DFT results

beta-Si3N4 [P63/m], -2.25% biaxial strain in the (10-10) plane by GFN1-xTB (tight binding) → average volume per atom 11.0 Å³/atom [measured: unstrained Si3N4 (P63/m): volume 10.39 Å³/atom (150 K, diffraction)]